Relaxed structures from a DFT study of Ca on Ga's site in Ga2O3 (R-3c)

They can include metastable forms and reference structures, such as a clean host or a free molecule. Learned potentials proposed many of the starting structures, and made any amorphous part.

A periodic cell (CaGa31O48, net moment 1 μB), relaxed in HSE06 with forces of up to 0.15 eV/Å left:
80
Lattice="-4.9855 -8.6352 0 -9.971 0 0 -4.9855 -2.8784 -8.9624" pbc="T T T"
Ga -14.953 -8.613 -8.72
Ga -9.946 -8.586 -8.667
Ga -7.563 -4.389 -8.733
Ga -12.424 -4.341 -8.674
O -8.833 -9.876 -7.891
O -11.457 -5.795 -7.852
O -14.088 -4.677 -7.881
O -7.151 -2.679 -7.895
O -13.978 -10.127 -7.775
O -11.695 -8.791 -7.837
O -16.596 -8.739 -7.821
O -14.184 -7.155 -7.826
O -9.179 -7.037 -7.846
O -6.502 -5.73 -7.843
O -9.251 -4.464 -7.846
O -11.699 -2.764 -7.832
Ca -5.046 -2.872 -7.223
Ga -12.455 -7.206 -7.025
Ga -7.444 -7.198 -7.014
Ga -10.005 -2.941 -6.963
Ga -17.45 -10.071 -6.424
Ga -14.928 -5.76 -6.411
Ga -9.96 -5.784 -6.426
Ga -12.48 -10.035 -6.305
O -15.703 -10.209 -5.591
O -13.241 -8.491 -5.573
O -8.218 -8.495 -5.589
O -15.929 -7.187 -5.589
O -10.949 -7.209 -5.603
O -13.197 -5.903 -5.586
O -8.232 -5.891 -5.594
O -10.718 -4.216 -5.583
O -8.469 -2.883 -5.562
O -10.783 -10.156 -5.522
O -5.761 -4.262 -5.535
O -13.384 -2.859 -5.545
Ga -14.975 -8.63 -4.77
Ga -9.964 -8.629 -4.77
Ga -12.462 -4.311 -4.783
Ga -7.472 -4.335 -4.765
Ga -4.98 -2.884 -4.259
Ga -12.465 -7.184 -4.177
Ga -7.478 -7.193 -4.191
Ga -9.958 -2.878 -4.163
O -6.489 -8.63 -3.357
O -14.199 -7.322 -3.35
O -9.218 -7.314 -3.369
O -11.695 -5.617 -3.369
O -8.981 -4.332 -3.365
O -3.989 -4.302 -3.371
O -6.704 -3.018 -3.36
O -4.244 -1.305 -3.375
O -11.503 -8.611 -3.322
O -6.719 -5.661 -3.307
O -11.676 -2.984 -3.323
O -9.211 -1.304 -3.346
Ga -9.973 -5.754 -2.562
Ga -4.949 -5.74 -2.551
Ga -2.514 -1.418 -2.574
Ga -7.467 -1.458 -2.538
Ga -14.931 -8.645 -1.955
Ga -9.994 -8.637 -1.966
Ga -12.447 -4.299 -1.97
Ga -7.458 -4.322 -1.969
O -8.258 -8.755 -1.186
O -13.417 -5.727 -1.171
O -8.215 -2.777 -1.171
O -13.22 -8.769 -1.085
O -10.716 -7.06 -1.109
O -5.697 -7.105 -1.071
O -8.459 -5.763 -1.12
O -5.731 -4.469 -1.117
O -10.708 -4.427 -1.137
O -3.271 -2.744 -1.143
O -10.949 -1.397 -1.052
O -5.965 -1.447 -1.12
Ga -7.452 -7.175 -0.409
Ga -12.458 -7.165 -0.296
Ga -9.933 -2.883 -0.292
Ga -5.004 -2.893 -0.303

A periodic cell (CaGa31O48, net moment 1 μB), relaxed in HSE06 with forces of up to 0.18 eV/Å left:
80
Lattice="-4.9855 -8.6352 0 -9.971 0 0 -4.9855 -2.8784 -8.9624" pbc="T T T"
Ga -14.93 -8.649 -8.733
Ga -9.983 -8.524 -8.735
Ga -12.429 -4.358 -8.672
Ga -7.515 -4.337 -8.681
O -8.704 -9.735 -7.915
O -9.211 -7.019 -7.85
O -11.476 -5.799 -7.857
O -14.106 -4.675 -7.904
O -9.253 -4.447 -7.856
O -6.97 -2.721 -7.898
O -14.067 -10.041 -7.832
O -11.675 -8.766 -7.847
O -16.734 -8.723 -7.776
O -14.228 -7.158 -7.829
O -6.515 -5.754 -7.839
O -11.735 -2.744 -7.842
Ca -4.944 -2.823 -7.234
Ga -12.48 -7.221 -7.029
Ga -7.517 -7.128 -6.965
Ga -9.982 -2.877 -7.036
Ga -12.482 -10.095 -6.42
Ga -14.95 -5.758 -6.433
Ga -10 -5.748 -6.432
Ga -17.403 -10.083 -6.312
O -15.687 -10.197 -5.578
O -13.216 -8.519 -5.599
O -8.235 -8.501 -5.573
O -15.943 -7.2 -5.598
O -10.955 -7.194 -5.603
O -13.216 -5.907 -5.599
O -8.26 -5.886 -5.588
O -10.74 -4.183 -5.612
O -5.752 -4.248 -5.559
O -8.479 -2.89 -5.593
O -10.779 -10.151 -5.546
O -13.373 -2.854 -5.531
Ga -14.942 -8.624 -4.78
Ga -9.988 -8.63 -4.776
Ga -12.461 -4.327 -4.78
Ga -7.469 -4.321 -4.794
Ga -4.991 -2.879 -4.263
Ga -12.462 -7.197 -4.2
Ga -7.483 -7.203 -4.167
Ga -9.958 -2.882 -4.183
O -6.494 -8.638 -3.359
O -14.196 -7.33 -3.364
O -9.228 -7.322 -3.374
O -11.696 -5.624 -3.383
O -8.986 -4.334 -3.38
O -3.992 -4.303 -3.383
O -6.711 -3.026 -3.378
O -9.212 -1.309 -3.359
O -4.245 -1.316 -3.371
O -11.512 -8.618 -3.317
O -6.717 -5.66 -3.328
O -11.673 -2.997 -3.325
Ga -9.969 -5.756 -2.578
Ga -4.952 -5.746 -2.583
Ga -7.48 -1.476 -2.561
Ga -2.512 -1.435 -2.551
Ga -14.973 -8.652 -1.965
Ga -9.983 -8.651 -1.977
Ga -12.449 -4.292 -1.972
Ga -7.465 -4.343 -1.975
O -8.264 -8.772 -1.185
O -13.416 -5.738 -1.2
O -8.217 -2.791 -1.185
O -13.263 -8.789 -1.09
O -10.734 -7.065 -1.136
O -5.7 -7.092 -1.063
O -8.445 -5.788 -1.139
O -10.719 -4.462 -1.116
O -5.72 -4.435 -1.147
O -3.253 -2.745 -1.123
O -10.949 -1.434 -1.095
O -5.983 -1.437 -1.121
Ga -12.458 -7.231 -0.427
Ga -7.489 -7.232 -0.306
Ga -9.941 -2.893 -0.308
Ga -4.987 -2.854 -0.308

A periodic cell (CaGa31O48, charge +2, net moment 1 μB), relaxed in HSE06 with forces of up to 0.14 eV/Å left:
80
Lattice="-4.9855 -8.6352 0 -9.971 0 0 -4.9855 -2.8784 -8.9624" pbc="T T T"
O -13.821 -3.831 -8.758
Ga -14.921 -8.519 -8.715
Ga -7.574 -4.36 -8.727
Ga -9.971 -8.616 -8.625
Ga -12.051 -4.326 -8.567
O -14.177 -6.915 -7.859
O -7.162 -2.658 -7.883
O -8.818 -9.875 -7.827
O -11.706 -8.763 -7.798
O -16.553 -8.669 -7.812
O -9.169 -7.049 -7.835
O -11.431 -5.839 -7.799
O -6.373 -5.622 -7.833
O -9.258 -4.475 -7.841
O -11.609 -2.694 -7.817
O -13.979 -10.077 -7.74
Ca -5.079 -2.898 -7.169
Ga -12.47 -7.206 -6.987
Ga -7.453 -7.177 -7.012
Ga -9.935 -2.919 -6.918
Ga -9.954 -5.8 -6.383
Ga -17.469 -10.083 -6.342
Ga -12.483 -10.015 -6.297
Ga -15.019 -5.872 -6.266
O -13.241 -5.848 -5.66
O -15.722 -10.228 -5.564
O -13.275 -8.466 -5.569
O -8.241 -8.501 -5.571
O -15.973 -7.261 -5.558
O -10.977 -7.216 -5.553
O -8.212 -5.907 -5.607
O -10.72 -4.225 -5.587
O -13.402 -2.905 -5.561
O -10.802 -10.171 -5.499
O -5.753 -4.299 -5.529
O -8.464 -2.877 -5.54
Ga -14.989 -8.684 -4.754
Ga -9.974 -8.651 -4.765
Ga -12.461 -4.33 -4.768
Ga -7.486 -4.347 -4.758
Ga -7.524 -7.217 -4.168
Ga -4.975 -2.914 -4.234
Ga -12.478 -7.232 -4.13
Ga -9.982 -2.915 -4.142
O -6.541 -8.663 -3.364
O -9.265 -7.341 -3.359
O -11.734 -5.647 -3.377
O -9.002 -4.374 -3.375
O -4.009 -4.333 -3.352
O -6.697 -3.089 -3.375
O -4.28 -1.33 -3.367
O -14.224 -7.346 -3.326
O -6.74 -5.703 -3.292
O -11.707 -3.019 -3.331
O -9.239 -1.327 -3.325
O -11.589 -8.665 -3.228
Ga -10.011 -5.777 -2.568
Ga -7.493 -1.585 -2.584
Ga -2.562 -1.462 -2.575
Ga -4.971 -5.758 -2.519
Ga -15.088 -8.631 -2.019
Ga -7.463 -4.383 -1.964
Ga -12.474 -4.335 -1.978
Ga -10.025 -8.636 -1.948
O -8.29 -8.772 -1.178
O -10.725 -4.439 -1.158
O -8.207 -2.828 -1.216
O -10.745 -7.06 -1.097
O -8.488 -5.769 -1.079
O -13.43 -5.749 -1.14
O -5.738 -4.496 -1.096
O -3.247 -2.771 -1.123
O -5.961 -1.492 -1.116
O -11.006 -1.42 -1.108
O -5.741 -7.111 -1.049
O -13.444 -8.782 -0.938
Ga -7.492 -7.194 -0.394
Ga -9.944 -2.869 -0.448
Ga -4.934 -2.97 -0.312
Ga -12.407 -7.04 -0.174

A periodic cell (CaGa31O48, charge +3), relaxed in DD-RSH-CAM with forces of up to 0.19 eV/Å left:
80
Lattice="-4.9855 -8.6352 0 -9.971 0 0 -4.9855 -2.8784 -8.9624" pbc="T T T"
O -19.01 -11.408 -8.756
Ga -10.079 -8.578 -8.791
Ga -12.08 -4.363 -8.709
Ga -7.515 -4.297 -8.694
Ga -14.863 -8.561 -8.604
O -8.907 -10.183 -8.091
O -9.197 -7.124 -7.869
O -6.985 -2.698 -7.896
O -14.041 -10.021 -7.782
O -11.694 -8.764 -7.818
O -16.639 -8.738 -7.819
O -14.185 -6.94 -7.801
O -11.436 -5.812 -7.791
O -6.358 -5.64 -7.793
O -9.228 -4.497 -7.847
O -11.665 -2.774 -7.837
Ga -12.445 -7.22 -6.973
Ga -7.511 -7.231 -6.997
Ga -9.91 -2.91 -6.988
Ca -5.154 -3.113 -6.942
Ga -12.501 -10.087 -6.415
Ga -9.98 -5.795 -6.392
Ga -17.371 -10.185 -6.291
Ga -15.029 -5.977 -6.205
O -8.289 -8.63 -5.693
O -15.669 -10.27 -5.556
O -13.239 -8.513 -5.584
O -16.02 -7.356 -5.562
O -10.973 -7.233 -5.568
O -8.243 -5.969 -5.607
O -13.241 -5.883 -5.623
O -10.71 -4.233 -5.573
O -8.459 -2.933 -5.555
O -10.836 -10.236 -5.466
O -13.378 -2.938 -5.535
O -5.752 -4.426 -5.378
Ga -14.935 -8.715 -4.764
Ga -9.988 -8.692 -4.811
Ga -12.435 -4.363 -4.748
Ga -7.52 -4.404 -4.721
Ga -7.52 -7.25 -4.16
Ga -12.47 -7.23 -4.163
Ga -9.974 -2.928 -4.166
Ga -4.99 -2.929 -4.152
O -6.551 -8.707 -3.383
O -9.249 -7.366 -3.396
O -14.244 -7.339 -3.385
O -11.719 -5.656 -3.356
O -4.268 -1.343 -3.373
O -6.787 -5.705 -3.305
O -8.999 -4.332 -3.286
O -4.003 -4.333 -3.327
O -6.743 -3.104 -3.301
O -11.688 -3.023 -3.314
O -9.222 -1.324 -3.301
O -11.579 -8.646 -3.24
Ga -7.469 -1.548 -2.651
Ga -5.013 -5.763 -2.594
Ga -9.979 -5.796 -2.535
Ga -2.557 -1.479 -2.549
Ga -15.125 -8.605 -2.057
Ga -9.967 -8.65 -1.998
Ga -12.473 -4.315 -1.992
Ga -7.48 -4.353 -1.922
O -8.256 -8.784 -1.181
O -10.65 -7.064 -1.152
O -5.912 -1.483 -1.167
O -5.79 -7.044 -1.146
O -13.45 -5.697 -1.127
O -8.459 -5.72 -1.052
O -10.749 -4.492 -1.102
O -5.752 -4.418 -1.127
O -3.192 -2.751 -1.106
O -10.906 -1.402 -1.052
O -13.355 -8.44 -0.992
O -8.252 -2.537 -0.953
Ga -10.052 -2.946 -0.378
Ga -7.537 -7.225 -0.289
Ga -12.26 -6.889 -0.319
Ga -4.875 -2.933 -0.291

A periodic cell (CaGa31O48, charge +1), relaxed in DD-RSH-CAM with forces of up to 0.39 eV/Å left:
80
Lattice="-4.9855 -8.6352 0 -9.971 0 0 -4.9855 -2.8784 -8.9624" pbc="T T T"
O -13.782 -3.861 -8.785
Ga -7.53 -4.318 -8.676
Ga -9.991 -8.624 -8.648
Ga -14.907 -8.539 -8.649
Ga -12.01 -4.292 -8.554
O -14.169 -6.887 -7.856
O -6.989 -2.711 -7.893
O -14.021 -9.962 -7.789
O -8.821 -9.865 -7.836
O -11.703 -8.739 -7.795
O -16.594 -8.637 -7.823
O -9.194 -7.041 -7.84
O -11.438 -5.818 -7.783
O -6.387 -5.657 -7.824
O -9.261 -4.445 -7.839
O -11.608 -2.665 -7.809
Ca -5 -2.935 -7.153
Ga -12.469 -7.198 -6.961
Ga -7.48 -7.168 -7.013
Ga -9.898 -2.818 -6.969
Ga -12.464 -10.052 -6.417
Ga -9.963 -5.762 -6.388
Ga -17.467 -10.064 -6.334
Ga -15.034 -5.893 -6.272
O -15.73 -10.217 -5.563
O -13.245 -8.48 -5.569
O -8.253 -8.497 -5.564
O -13.253 -5.851 -5.641
O -8.216 -5.906 -5.615
O -10.735 -4.205 -5.592
O -8.469 -2.871 -5.579
O -10.8 -10.174 -5.507
O -15.973 -7.28 -5.545
O -10.974 -7.199 -5.548
O -5.746 -4.319 -5.518
O -13.377 -2.892 -5.527
Ga -9.991 -8.657 -4.766
Ga -7.489 -4.342 -4.765
Ga -14.96 -8.695 -4.748
Ga -12.457 -4.337 -4.746
Ga -7.526 -7.231 -4.162
Ga -9.994 -2.928 -4.178
Ga -4.979 -2.91 -4.239
Ga -12.478 -7.245 -4.131
O -6.549 -8.672 -3.35
O -9.272 -7.349 -3.357
O -11.736 -5.655 -3.37
O -9.014 -4.387 -3.403
O -6.704 -3.094 -3.395
O -4.28 -1.337 -3.355
O -14.224 -7.357 -3.315
O -6.743 -5.701 -3.309
O -4.013 -4.335 -3.346
O -11.707 -3.029 -3.318
O -9.25 -1.336 -3.349
O -11.59 -8.683 -3.235
Ga -7.516 -1.604 -2.603
Ga -10.007 -5.785 -2.531
Ga -4.983 -5.764 -2.51
Ga -2.565 -1.471 -2.536
Ga -15.117 -8.618 -1.997
Ga -10.027 -8.642 -1.956
Ga -7.471 -4.414 -1.969
Ga -12.473 -4.333 -1.977
O -8.229 -2.855 -1.275
O -8.302 -8.787 -1.162
O -10.772 -7.077 -1.117
O -5.781 -7.08 -1.067
O -8.49 -5.779 -1.092
O -13.441 -5.744 -1.146
O -10.727 -4.461 -1.147
O -5.738 -4.48 -1.099
O -3.231 -2.773 -1.106
O -5.962 -1.498 -1.109
O -10.992 -1.446 -1.121
O -13.466 -8.794 -0.941
Ga -9.938 -2.892 -0.462
Ga -7.548 -7.23 -0.28
Ga -4.912 -2.963 -0.303
Ga -12.406 -7.005 -0.166

A periodic cell (CaGa31O48, net moment 1 μB), relaxed in DD-RSH-CAM with forces of up to 0.26 eV/Å left:
80
Lattice="-4.9855 -8.6352 0 -9.971 0 0 -4.9855 -2.8784 -8.9624" pbc="T T T"
Ga -9.993 -8.516 -8.751
Ga -14.942 -8.646 -8.721
Ga -12.429 -4.361 -8.684
Ga -7.515 -4.334 -8.688
O -8.73 -9.744 -7.914
O -9.215 -7.02 -7.856
O -11.474 -5.796 -7.858
O -14.101 -4.685 -7.909
O -9.251 -4.446 -7.857
O -6.971 -2.717 -7.903
O -14.06 -10.043 -7.833
O -11.679 -8.764 -7.849
O -16.756 -8.736 -7.798
O -14.224 -7.156 -7.827
O -6.514 -5.754 -7.841
O -11.734 -2.747 -7.84
Ca -4.95 -2.841 -7.207
Ga -12.477 -7.217 -7.022
Ga -7.514 -7.144 -6.973
Ga -9.98 -2.881 -7.03
Ga -12.483 -10.092 -6.425
Ga -14.95 -5.771 -6.437
Ga -9.996 -5.749 -6.439
Ga -17.395 -10.078 -6.323
O -15.682 -10.198 -5.581
O -13.216 -8.516 -5.599
O -8.234 -8.505 -5.574
O -15.942 -7.207 -5.598
O -10.954 -7.194 -5.604
O -13.214 -5.906 -5.598
O -8.256 -5.89 -5.597
O -10.737 -4.186 -5.609
O -8.477 -2.892 -5.596
O -10.784 -10.15 -5.537
O -5.747 -4.259 -5.546
O -13.364 -2.847 -5.523
Ga -14.939 -8.625 -4.771
Ga -9.986 -8.629 -4.77
Ga -12.458 -4.325 -4.772
Ga -7.47 -4.326 -4.788
Ga -4.989 -2.877 -4.257
Ga -12.461 -7.195 -4.205
Ga -7.482 -7.205 -4.178
Ga -9.956 -2.882 -4.188
O -6.493 -8.637 -3.358
O -14.196 -7.329 -3.365
O -9.225 -7.32 -3.374
O -11.694 -5.624 -3.381
O -8.985 -4.334 -3.381
O -3.991 -4.303 -3.381
O -6.714 -3.025 -3.378
O -9.21 -1.308 -3.359
O -4.244 -1.313 -3.367
O -11.51 -8.616 -3.321
O -6.719 -5.66 -3.331
O -11.673 -2.998 -3.325
Ga -9.967 -5.755 -2.564
Ga -4.955 -5.746 -2.581
Ga -7.478 -1.473 -2.557
Ga -2.508 -1.434 -2.545
Ga -14.97 -8.649 -1.967
Ga -9.981 -8.648 -1.984
Ga -12.452 -4.295 -1.976
Ga -7.469 -4.34 -1.98
O -8.264 -8.771 -1.183
O -13.422 -5.739 -1.2
O -8.217 -2.787 -1.187
O -13.259 -8.779 -1.089
O -10.73 -7.065 -1.135
O -5.706 -7.085 -1.07
O -8.449 -5.782 -1.139
O -10.723 -4.462 -1.116
O -5.722 -4.43 -1.149
O -3.252 -2.742 -1.125
O -10.948 -1.433 -1.096
O -5.982 -1.436 -1.124
Ga -12.45 -7.219 -0.412
Ga -7.497 -7.226 -0.302
Ga -9.942 -2.896 -0.305
Ga -4.986 -2.85 -0.303

A periodic cell (CaGa31O48, charge -1), relaxed in DD-RSH-CAM:
80
Lattice="-4.9855 -8.6352 0 -9.971 0 0 -4.9855 -2.8784 -8.9624" pbc="T T T"
Ga -14.954 -8.636 -8.661
Ga -9.962 -8.589 -8.686
Ga -12.423 -4.347 -8.687
Ga -7.52 -4.336 -8.686
O -8.838 -9.862 -7.904
O -14.085 -4.685 -7.903
O -6.981 -2.725 -7.903
O -14.039 -10.051 -7.822
O -11.689 -8.768 -7.836
O -16.637 -8.718 -7.822
O -14.187 -7.135 -7.821
O -9.196 -7.033 -7.847
O -11.461 -5.789 -7.849
O -6.497 -5.742 -7.837
O -9.248 -4.447 -7.846
O -11.718 -2.758 -7.836
Ca -4.983 -2.881 -7.178
Ga -12.46 -7.212 -7.014
Ga -7.463 -7.188 -7.014
Ga -9.982 -2.873 -7.014
Ga -17.444 -10.052 -6.425
Ga -12.485 -10.085 -6.425
Ga -14.935 -5.775 -6.425
Ga -9.969 -5.758 -6.432
O -15.71 -10.204 -5.587
O -13.222 -8.511 -5.587
O -8.232 -8.491 -5.584
O -15.932 -7.2 -5.586
O -10.947 -7.194 -5.598
O -13.202 -5.9 -5.584
O -8.235 -5.889 -5.599
O -10.725 -4.196 -5.599
O -8.473 -2.889 -5.583
O -10.799 -10.156 -5.514
O -5.747 -4.28 -5.514
O -13.363 -2.842 -5.513
Ga -14.954 -8.637 -4.776
Ga -9.981 -8.635 -4.768
Ga -12.453 -4.31 -4.768
Ga -7.472 -4.332 -4.767
Ga -12.463 -7.19 -4.188
Ga -7.482 -7.202 -4.188
Ga -9.962 -2.882 -4.188
Ga -4.983 -2.879 -4.25
O -6.494 -8.637 -3.359
O -14.198 -7.325 -3.358
O -9.224 -7.316 -3.37
O -11.692 -5.62 -3.37
O -8.989 -4.334 -3.371
O -3.992 -4.304 -3.361
O -6.711 -3.023 -3.36
O -9.213 -1.307 -3.358
O -4.245 -1.307 -3.36
O -11.505 -8.617 -3.321
O -6.725 -5.657 -3.321
O -11.675 -2.995 -3.32
Ga -9.969 -5.758 -2.53
Ga -4.962 -5.749 -2.544
Ga -7.479 -1.462 -2.544
Ga -2.508 -1.427 -2.544
Ga -14.954 -8.637 -1.951
Ga -9.994 -8.636 -1.964
Ga -12.448 -4.298 -1.964
Ga -7.464 -4.342 -1.964
O -8.268 -8.77 -1.178
O -13.425 -5.727 -1.177
O -8.214 -2.783 -1.18
O -13.233 -8.77 -1.095
O -10.738 -7.064 -1.123
O -5.731 -7.084 -1.095
O -8.456 -5.772 -1.122
O -5.728 -4.451 -1.12
O -10.713 -4.443 -1.124
O -3.252 -2.743 -1.119
O -5.97 -1.45 -1.119
O -10.943 -1.426 -1.094
Ga -12.466 -7.162 -0.296
Ga -7.505 -7.219 -0.296
Ga -9.935 -2.894 -0.296
Ga -4.983 -2.88 -0.291

A periodic cell (CaGa31O48, net moment 1 μB), relaxed in DD-RSH-CAM with forces of up to 0.17 eV/Å left:
80
Lattice="-4.9855 -8.6352 0 -9.971 0 0 -4.9855 -2.8784 -8.9624" pbc="T T T"
Ga -14.956 -8.604 -8.73
Ga -9.943 -8.584 -8.673
Ga -7.569 -4.386 -8.739
Ga -12.424 -4.343 -8.679
O -8.826 -9.873 -7.898
O -11.458 -5.793 -7.85
O -14.09 -4.68 -7.889
O -7.163 -2.667 -7.902
O -13.976 -10.143 -7.766
O -11.69 -8.785 -7.836
O -16.594 -8.734 -7.826
O -14.182 -7.156 -7.83
O -9.18 -7.039 -7.846
O -6.506 -5.728 -7.844
O -9.252 -4.469 -7.843
O -11.7 -2.768 -7.826
Ca -5.046 -2.87 -7.215
Ga -12.455 -7.209 -7.025
Ga -7.443 -7.197 -7.013
Ga -10.006 -2.951 -6.953
Ga -17.445 -10.068 -6.427
Ga -14.93 -5.764 -6.417
Ga -9.959 -5.79 -6.43
Ga -12.483 -10.036 -6.305
O -15.701 -10.212 -5.589
O -13.241 -8.494 -5.571
O -8.219 -8.495 -5.591
O -15.929 -7.19 -5.59
O -10.951 -7.209 -5.601
O -13.198 -5.903 -5.588
O -8.232 -5.893 -5.592
O -10.716 -4.218 -5.584
O -8.468 -2.885 -5.554
O -10.789 -10.154 -5.515
O -5.759 -4.266 -5.529
O -13.38 -2.855 -5.538
Ga -14.975 -8.631 -4.766
Ga -9.964 -8.629 -4.765
Ga -12.461 -4.311 -4.779
Ga -7.472 -4.337 -4.76
Ga -4.98 -2.884 -4.256
Ga -12.466 -7.185 -4.182
Ga -7.478 -7.192 -4.197
Ga -9.957 -2.876 -4.161
O -6.489 -8.629 -3.361
O -14.199 -7.322 -3.35
O -9.219 -7.313 -3.371
O -11.695 -5.616 -3.37
O -8.981 -4.332 -3.364
O -3.986 -4.303 -3.372
O -6.706 -3.019 -3.358
O -4.245 -1.302 -3.376
O -11.503 -8.612 -3.319
O -6.719 -5.66 -3.307
O -11.676 -2.984 -3.321
O -9.21 -1.303 -3.342
Ga -9.973 -5.754 -2.562
Ga -2.515 -1.416 -2.575
Ga -4.946 -5.738 -2.549
Ga -7.467 -1.459 -2.531
Ga -14.932 -8.645 -1.958
Ga -9.995 -8.637 -1.969
Ga -12.447 -4.297 -1.973
Ga -7.458 -4.322 -1.973
O -8.259 -8.756 -1.196
O -13.416 -5.725 -1.174
O -8.214 -2.779 -1.173
O -13.222 -8.769 -1.084
O -10.715 -7.057 -1.109
O -5.699 -7.103 -1.077
O -8.458 -5.767 -1.121
O -5.729 -4.468 -1.117
O -10.707 -4.425 -1.138
O -3.271 -2.742 -1.138
O -10.952 -1.396 -1.052
O -5.966 -1.448 -1.118
Ga -7.45 -7.176 -0.413
Ga -12.456 -7.164 -0.294
Ga -9.934 -2.879 -0.291
Ga -5.006 -2.893 -0.295

A periodic cell (CaGa31O48, charge +2, net moment 1 μB), relaxed in DD-RSH-CAM with forces of up to 0.25 eV/Å left:
80
Lattice="-4.9855 -8.6352 0 -9.971 0 0 -4.9855 -2.8784 -8.9624" pbc="T T T"
O -13.799 -3.85 -8.756
Ga -14.91 -8.529 -8.71
Ga -7.577 -4.395 -8.747
Ga -9.977 -8.619 -8.629
Ga -12.024 -4.294 -8.555
O -14.173 -6.921 -7.861
O -7.135 -2.687 -7.895
O -13.924 -10.091 -7.764
O -8.807 -9.863 -7.828
O -11.703 -8.757 -7.787
O -16.55 -8.657 -7.821
O -9.177 -7.048 -7.836
O -11.43 -5.824 -7.8
O -6.381 -5.639 -7.835
O -9.256 -4.471 -7.842
O -11.592 -2.674 -7.804
Ca -5.048 -2.887 -7.157
Ga -12.467 -7.191 -6.979
Ga -7.461 -7.185 -7.004
Ga -9.912 -2.898 -6.92
Ga -9.952 -5.791 -6.388
Ga -17.457 -10.079 -6.338
Ga -12.489 -9.988 -6.299
Ga -15.031 -5.881 -6.269
O -13.25 -5.843 -5.661
O -15.713 -10.221 -5.563
O -13.278 -8.454 -5.556
O -8.238 -8.501 -5.567
O -15.977 -7.264 -5.551
O -10.978 -7.208 -5.551
O -8.213 -5.909 -5.606
O -10.723 -4.216 -5.594
O -13.393 -2.898 -5.552
O -10.808 -10.164 -5.501
O -5.753 -4.3 -5.532
O -8.459 -2.868 -5.549
Ga -9.974 -8.649 -4.766
Ga -12.461 -4.332 -4.764
Ga -7.486 -4.344 -4.76
Ga -14.992 -8.681 -4.736
Ga -7.525 -7.216 -4.168
Ga -9.985 -2.916 -4.154
Ga -4.979 -2.915 -4.236
Ga -12.482 -7.237 -4.128
O -6.542 -8.663 -3.355
O -9.269 -7.345 -3.357
O -11.738 -5.648 -3.377
O -9.006 -4.379 -3.392
O -4.009 -4.334 -3.354
O -6.7 -3.09 -3.383
O -4.283 -1.329 -3.371
O -14.227 -7.348 -3.311
O -6.74 -5.7 -3.294
O -11.71 -3.019 -3.332
O -9.246 -1.326 -3.325
O -11.591 -8.67 -3.226
Ga -10.012 -5.775 -2.563
Ga -7.502 -1.595 -2.583
Ga -2.567 -1.461 -2.577
Ga -4.972 -5.756 -2.512
Ga -15.094 -8.633 -2.005
Ga -10.03 -8.638 -1.957
Ga -7.469 -4.388 -1.978
Ga -12.476 -4.334 -1.988
O -8.227 -2.841 -1.251
O -8.294 -8.784 -1.18
O -10.729 -4.448 -1.163
O -10.746 -7.061 -1.095
O -8.492 -5.766 -1.087
O -13.435 -5.746 -1.142
O -5.742 -4.501 -1.098
O -3.26 -2.779 -1.127
O -5.966 -1.491 -1.11
O -11.007 -1.43 -1.098
O -5.759 -7.115 -1.037
O -13.458 -8.792 -0.921
Ga -9.94 -2.885 -0.452
Ga -7.518 -7.196 -0.392
Ga -4.944 -2.977 -0.307
Ga -12.402 -7.014 -0.165
